monoclinic tungsten triselenide [P21], non-spin-polarized | r2SCAN+rVV10 | density 7.45 g cm⁻³ | crystal binding energy relative to isolated atoms 4.57 eV atom⁻¹
ScTiCo6 [Fm-3m] | DFT-r2SCAN | V/N 12.2 Å^3/atom
NaCaAs [F-43m] | DFT-HSE06 | E_f -0.95 eV atom⁻¹
tetragonal Ag2ZnIn [P4/mmm] | r2SCAN+rVV10 | density 9.40 g cm⁻³ | energy relative to competing phases 45 meV/atom | crystal binding energy relative to isolated atoms 2.68 eV atom⁻¹ | DOS at EF 0.20 per eV per atom
CaCu5-type YFe5 [P6/mmm] | r2SCAN with spin-orbit coupling in second variation | μ_orb of the most magnetic atom (r2SCAN) 0.039 μ_B
α-MoO3 [Pnma], no spin | DFT-r2SCAN | V/N 13.0 Å^3/atom; vs experiment: MoO3 (Pnma): volume 12.69 Å³/atom (diffraction)
ScNb(BO3)2 [R-3] | DFT-r2SCAN | bulk modulus B 182 GPa
monoclinic Mo2Te3 [C2/c] | r2SCAN+rVV10 | net magnetic moment μ 0.00 μB per atom